1. tetragonal ordered GaP0.5As0.5 (P-4m2): PBE0@PBE calculated direct band gap 2.623 eV [observed: GaP0.5As0.5 (alloy, F-43m): smallest direct gap = 2.04 eV (polycrystal, 1e+17 carriers per cm³, 300 K, electroreflectance)]
2. cubic Li3VO4 (lithium orthovanadate) (I-43m): evGW0@r2SCAN calculated direct band gap 5.279 eV [observed: Li3VO4 (Pmn21): optical gap = 3.87 eV (single crystal, UV-visible transmission edge)]
3. In2Ga4SeS5 (Cm), +5.4% shear strain between [010] and [100]: evGW@r2SCAN calculated direct band gap 2.471 eV
4. trigonal ordered Ge0.4Sn0.6S1.2Se0.8 (P3m1): GLLB-SC calculated direct band gap 1.113 eV
5. CaH2 (P42/mnm): PBEsol+D3 calculated direct band gap 2.999 eV
6. TiSnZrS6 (P-31c): hybrid DFT (HSE06) calculated direct band gap 1.606 eV
7. trigonal InSeCl (indium selenide chloride) (P3m1): MS2 calculated direct band gap 2.098 eV
8. tetragonal Ga5 H9 (I4mm), external pressure of 2 GPa: HSE06+D3 calculated direct band gap 3.022 eV, median energy of optical excitations 5.963 eV
9. monoclinic Mo2 S3 Se3 Ti1 (Cm): mTASK calculated direct band gap 0.410 eV
10. KHCl2 (P21/m): DD-PBE0 calculated direct band gap 8.925 eV
11. hexagonal Ba2 Cl6 Sr1 (P-62m), at the lattice parameters of Ba2SrBr6: DD-RSH-CAM calculated direct band gap 7.250 eV
12. monoclinic Al1 Ga1 Se2 Te2 Zn1 (C2): hybrid DFT (HSE06) calculated direct band gap 2.215 eV, harmonic mean of the directional hole effective masses 0.278 m₀
13. trigonal Be7 Hg1 S6 Se2 (P3m1): hybrid DFT (HSE06) calculated direct band gap 2.093 eV, median energy of optical excitations 8.004 eV
14. rhombohedral Ag1 F6 Rb1 (R-3): GW (G0W0@r2SCAN) calculated direct band gap 5.413 eV
15. triclinic Al1 F1 Se1 (P-1): DD-RSH-CAM calculated direct band gap 4.999 eV
16. hexagonal Cd1 Pb4 Te5 (P-6m2): HSEsol calculated direct band gap 1.063 eV
17. orthorhombic C2N2S2 (thiocyanogen) (P212121), at the lattice parameters of C2N2Se2: MN12-SX calculated direct band gap 4.299 eV
18. orthorhombic C1 I2 Se4 (Pna21), at the lattice parameters of CBr2Se4: rVV10 (remark: doubtful: it relaxed to a cell whose proportions differ from the given one's by over 8%) calculated direct band gap 1.195 eV
19. orthorhombic C4H6N2S2Ge (Pmmn): DD-r2SCANH calculated direct band gap 6.452 eV
20. monoclinic Br2 C18 F10 N2 S2 (P21/c), external pressure of 2 GPa: HSE12 calculated direct band gap 3.232 eV
21. calcium-ferrite-type CaGa2O4 (Pnma): evGW0@r2SCAN calculated direct band gap 5.658 eV
22. rhombohedral Mg1 Pb3 Se2 Te2 (R3m), ε_biax = -1% in the (10-10) plane: AK13 calculated direct band gap 1.676 eV
23. orthorhombic C1 N6 O1 (Pnma), external pressure of 2 GPa: rev-vdW-DF2 calculated direct band gap 3.365 eV
24. tetragonal ordered Sc0.5Ga0.25Al0.25N (I-4), uniaxial strain ∥ [110]: -1.5%: GW (G0W0@HSE06) calculated direct band gap 4.333 eV
25. monoclinic C12H9NOS2 (P21/c), external pressure of 1 GPa: HISS calculated direct band gap 3.828 eV, harmonic mean of the directional hole effective masses 1.630 m₀
26. C4H9NO4Se (Pc), at 1.5 GPa: r2SCAN+D3(BJ)-ATM calculated direct band gap 4.210 eV
27. rhombohedral Bi1 Cd2 O6 Sc1 (R3): DFT (r2SCAN) calculated direct band gap 1.586 eV
28. monoclinic N2 O2 S3 (C2/c): r2SCAN+D3(BJ) calculated direct band gap 1.705 eV
29. monoclinic Mo3 S2 Se4 (Cm), under biaxial strain of +2.25% in the (001) plane, other dimensions fixed: rev-vdW-DF2 calculated direct band gap 1.348 eV
30. orthorhombic AlO (aluminum monoxide) (Imm2), under biaxial strain of -3% in the (010) plane, other dimensions fixed: hybrid DFT (HSE06) calculated direct band gap 3.119 eV, harmonic mean of the directional hole effective masses 1.113 m₀, energy relative to the unstrained structure 27.75 meV per atom, avg. in-plane stress (+ = tension) -10.45 GPa
31. SbOBr (P4/nmm), +4.5% biaxial strain in the (001) plane, other dimensions held: r2SCAN+D3(BJ) calculated direct band gap 1.879 eV
32. orthorhombic ordered SnS0.75Se0.25 (Amm2), external pressure of 3 GPa: r2SCAN+rVV10 (remark: doubtful: the gap is so narrow that the bands may be crossed or inverted) calculated direct band gap 0.658 eV [observed: SnS0.75Se0.25 (alloy, orthorhombic, Pnma): smallest direct gap = 1.2 eV (film, UV-Vis transmission)]